Simulation summary

With PET-MAD-S 1.6 (machine-learned potential), we obtain for monoclinic Na2Ga2S3Se (Pm, #6) (remark: doubtful: it relaxed to a cell whose proportions differ from the given one's by over 8%) a cell volume per atom of 21.7 Å³/atom. With DFT (PBEsol), we obtain for monoclinic SnSiO4 (P2_1/c, #14) (under 8 GPa pressure) a unit-cell parameter a of 5.202 Å, a cell parameter along the b axis of 4.506 Å, a lattice parameter c of 5.210 Å, a D_calc of 6.130 g/cm3, a mean nearest-neighbour (NN) spacing of 1.807 Å and a distance from tin to the closest atom in its first coordination shell of 1.997 Å. With PET-MAD-S 1.6 (machine-learned potential), we obtain for cubic strontium titanate (Pm-3m, #221) (-1% uniaxial strain parallel to [110]) a cell volume per atom of 11.9 Å³/atom. As measured, unstrained SrTiO3 (Pm-3m) has a volume of 11.85 Å³/atom (diffraction). With HSE06@PBE, we obtain for orthorhombic SrAgPO4 (Cmcm, #63) a calculated Eg^dir of 4.684 eV. Calculations on cubic RbKTiCl6 (F-43m, #216) (+1% strain along the [001] axis, no transverse cell relaxation) with GW (G₀W₀@PBEsol) yield a calculated energy gap of 4.70 eV. Calculations on α-titanium with DFT (LDA) yield a minimum optical phonon frequency ω_min at the Γ point (imaginary modes negative) of 113.8 1/cm. With DFT (PBEsol), we obtain for Cr (Im-3m) (remark: doubtful) a bulk modulus K of 281 GPa. In experiments on it, the bulk modulus is 160 GPa (298 K). With SevenNet-l3i5 (machine-learned potential), we obtain for orthorhombic Hf2ZrGeO8 (Amm2, #38) a cell volume per atom of 11.3 Å³/atom. Calculations on monoclinic Ti3CN2 (C2/c, #15) with DFT (PBEsol) yield a formation energy per atom of -1.65 eV/atom. With DFT (PBEsol), we obtain for MgZnAsI (P3m1) a bulk modulus K of 28 GPa. Calculations on trigonal CrVP2 (P-3m1, #164) (constrained to the CrVAs2 lattice) with DFT (PBEsol) yield a D(E) averaged from about 0.2 eV below to about 0.2 eV above EF of 0.730 states/eV per atom, an average band velocity magnitude at EF of 2.521 10⁵ m/s, a near-EF spin polarization of 6.07 % and a largest local magnetic moment (spin contribution) of 2.355 μB. Calculations on rhombohedral PbGeSi4N8 (R3m, #160) with PET-MAD-S 1.6 (machine-learned potential) yield a minimum optical phonon frequency ω_min at the Γ point (imaginary modes negative) of 139.1 1/cm.